First-principles data

## InScNa2Br6 (C2/m)
r2SCAN+rVV10 results
net magnetization: 0.00 μB/atom

## Ga2Co6Se7S2 (F222)
DFT-r2SCAN results
calculated density: 5.07 g cm⁻³
energy relative to competing phases: 23 meV atom⁻¹
cohesive energy: 3.85 eV/atom

## Ir3Rh3La2B4 (P6/mmm)
DFT-r2SCAN results
rigidity modulus: 104 GPa
Young's modulus E: 271 GPa

## Al3YSi (P3m1)
DFT-PBE results
net magnetization: 0.00 μB/atom

## PtNaRbC2 (P-3m1)
r2SCAN+rVV10 results
calculated density: 4.81 g cm⁻³
energy relative to competing phases: 98 meV atom⁻¹
cohesive energy: 4.74 eV/atom

## Hf2OSe3 (P-3m1)
r2SCAN+rVV10 results
calculated density: 7.84 g cm⁻³
energy relative to competing phases: 46 meV atom⁻¹
cohesive energy: 6.13 eV/atom

## Fe17La2 (R-3m)
DFT-r2SCAN results
calculated density: 7.45 g cm⁻³
energy relative to competing phases: 81 meV atom⁻¹
cohesive energy: 4.51 eV/atom
Fermi-level density of states: 0.65 per eV per atom

## NiPtAl2 (P4/mmm)
DFT-r2SCAN results
volume: 13.2 Å³/atom

## VFe3O6 (Pc)
r2SCAN+U results
volume: 10.2 Å³/atom

## RhSbS4 (I4_1md)
DFT-r2SCAN results
calculated density: 4.81 g cm⁻³
energy relative to competing phases: 311 meV atom⁻¹
cohesive energy: 3.44 eV/atom
Fermi-level density of states: 0.41 per eV per atom

## Li2ReO3 (P4/mmm), transition: Néel
PBE linear response, Monte Carlo results
Néel temperature from linear-response theory: 1010 K

## Co3Re2Ta2 (P6/mmm)
DFT-r2SCAN results
net magnetization: 0.00 μB/atom

## Tm2Te3 (thulium(III) telluride) (R-3m), spin polarization neglected
r2SCAN+rVV10 results
calculated density: 7.22 g cm⁻³

## CoMnO4 (P-421m)
DFT-r2SCAN results
calculated density: 5.58 g cm⁻³
cohesive energy: 4.76 eV/atom
Fermi-level density of states: 0.051 per eV per atom

## RhNa2As (Cmcm), spin polarization neglected
DFT-r2SCAN results
formation energy from the elements: -0.30 eV/atom

## UO3 (uranium trioxide) (Pnma), spin polarization neglected
DFT-r2SCAN results
volume: 14.0 Å³/atom
experiment: UO3 (Pm-3m): volume 17.82 Å³/atom (diffraction)

## BeCo3Re2 (P6_3/mmc), spin polarization neglected
DFT-r2SCAN results
formation energy from the elements: -0.01 eV/atom

## (CNCl)3(CO2) (Pmm2)
DFT-r2SCAN results
calculated density: 1.57 g cm⁻³
energy relative to competing phases: 345 meV atom⁻¹
cohesive energy: 4.61 eV/atom

## HfICl (C2/m)
r2SCAN+rVV10 results
volume: 26.3 Å³/atom

## ilmenite-type IrMgO3
DFT-r2SCAN results
calculated Eg: 0.00 eV

## InAuHf (F-43m)
r2SCAN with spin-orbit coupling results
electronic band gap (r2SCAN meta-GGA, SOC included): 0.42 eV

## MgMn4BeAs4 (I-42m)
DFT-r2SCAN results
calculated density: 4.64 g cm⁻³
energy relative to competing phases: 77 meV atom⁻¹
cohesive energy: 3.38 eV/atom

## Cr3O8 (P-3)
DFT-r2SCAN results
volume: 13.9 Å³/atom

## Ir4KGe2 (Cmmm)
DFT-r2SCAN results
volume: 17.2 Å³/atom

## LiFeO2 (lithium iron(III) oxide) (Imma)
r2SCAN+U results
calculated density: 4.46 g cm⁻³
energy relative to competing phases: 70 meV atom⁻¹
experiment: LiFeO2 (cubic, Fm-3m): density 4.368 g/cm³ (single crystal)

## MgGeN2 (I-42d)
r2SCANh results
calculated smallest direct band-gap energy Eg,dir: 3.97 eV
calculated density: 4.46 g cm⁻³
energy relative to competing phases: 28 meV atom⁻¹
experiment: MgGeN2 (Pna21): band gap 4.28 eV (film, optical transmittance), density 4.41 g/cm³ (X-ray density, X-ray powder diffraction)

## Pd3I4Cl2 (I4122)
DFT-PBE results
calculated smallest direct band-gap energy Eg,dir: 0.96 eV

## MnCuF5 (C2/c)
a learned potential, which relaxed it where DFT didn't results
volume from machine-learning force field relaxation without DFT refinement: 12.67 Å³/atom
E_form (relaxed and evaluated with an ML potential): -2.262 eV/atom
E_hull (ML potential only, no DFT relaxation): 74 meV atom⁻¹

## In7K3Cl10 (P1)
r2SCAN+rVV10 results
net magnetization: 0.00 μB/atom

## K2Mn3S4 (C222)
DFT-PBEsol results
volume: 20.9 Å³/atom

## AlHTe (R-3)
DFT-r2SCAN results
calculated density: 3.51 g cm⁻³
energy relative to competing phases: 51 meV atom⁻¹
cohesive energy: 3.02 eV/atom

## InTlCl2 (P-1)
a fit to the RPA's screening (on r2SCAN's bands) results
inverse range of the dielectric screening: 1.18 Å⁻¹